First-principles data

compound  space group  case  method  result  experiment
CaCu5-type LaNi5  P6/mmm  +1.6% biaxial strain in the (0001) plane, other dimensions held  GGA-PBEsol  mean distance to the nearest neighbour 2.509 Å; shortest distance from Ni to its first shell of neighbours 2.434 Å; longest distance from Ni to its first shell of neighbours 2.498 Å  -
TaSiCSn  #156  -  GGA-PBEsol  density 8.559 g/cm³; mean distance to the nearest neighbour 2.182 Å; lattice constant a 3.151 Å; lattice constant c 23.00 Å; mean distance from the Ta site to its first shell of neighbours 2.749 Å  -
T2-phase sodium niobate  -  -  GGA-PBE  lattice constant a 5.536 Å; lattice constant c 3.982 Å; density 4.460 g/cm³; mean distance to the nearest neighbour 2.102 Å; shortest distance from Na to its first shell of neighbours 2.544 Å; longest distance from Na to its first shell of neighbours 3.066 Å  a = 5.564, c = 3.943 Å (phase II, tetragonal, 873 K); NaNbO3 (lueshite, Pbcm): density = 4.44 g/cm³
TaTi2Si3C6  P3m1  -  GGA-PBEsol  volume 11.7 Å³ per atom  -
CuAl2-type NiTa$_{2}$  -  -  EAM (force field)  volume 15.4 Å³ per atom  volume = 15.55 Å³/atom (diffraction)
SnRuBa$_{2}$O$_{6}$  #123  -  LAK  net magnetic moment 0.22 μB per atom  -
Ge$_{3}$As$_{4}$  #215  -  LDA  lattice constant a 5.372 Å; density 5.545 g/cm³; mean distance to the nearest neighbour 2.457 Å  -
ordered Ge$_{0.5}$Si$_{0.5}$O$_{2}$  #20  +2% uniaxial strain parallel to [001]  GLLB-SC  hole mass (harmonic mean over directions) 2.922 m_e  -
WTa  #65  -3% uniaxial strain parallel to [010]  r²SCAN  lattice constant a 3.255 Å; lattice constant b 4.476 Å; lattice constant c 4.594 Å; density 18.10 g/cm³; mean distance to the nearest neighbour 2.767 Å; shortest distance from W to its first shell of neighbours 2.767 Å  -
TiGeSi$_{2}$N$_{4}$O$_{2}$  #1  -1.2% uniaxial strain parallel to [010]  GGA-PBEsol  lattice constant a 5.089 Å; lattice constant b 5.362 Å; lattice constant c 5.448 Å; density 3.326 g/cm³; mean distance to the nearest neighbour 1.715 Å; shortest distance from O to its first shell of neighbours 1.639 Å  -
hexagonal close-packed aluminum  -  -  SevenNet-l3i5 (machine-learned potential)  bulk modulus 74 GPa  Al (Fm-3m): bulk modulus = 72 GPa (298 K)
ordered W$_{0.25}$Mo$_{0.75}$S$_{1.5}$Se$_{0.5}$  #25  -  PET-MAD-S 1.6+D3(BJ) (machine-learned potential)  lowest optical phonon at the zone centre (negative if imaginary) 28.07 cm⁻¹  -
Ni$_{12}$Tb$_{2}$Si$_{7}$  #174  -  GGA-PBE  formation energy -0.68 eV per atom  -
Zn$_{3}$B$_{2}$Ge$_{3}$C$_{2}$  #187  -  PET-OMat-S (machine-learned potential)  formation energy 0.68 eV per atom  -
PbGe7  Pmm2  -  GGA-PBEsol  volume 24.8 Å³ per atom  -
B3 titanium carbide  -  -  LDA  volume 12.5 Å³ per atom  TiC (Fm-3m): volume = 10.13 Å³/atom (diffraction)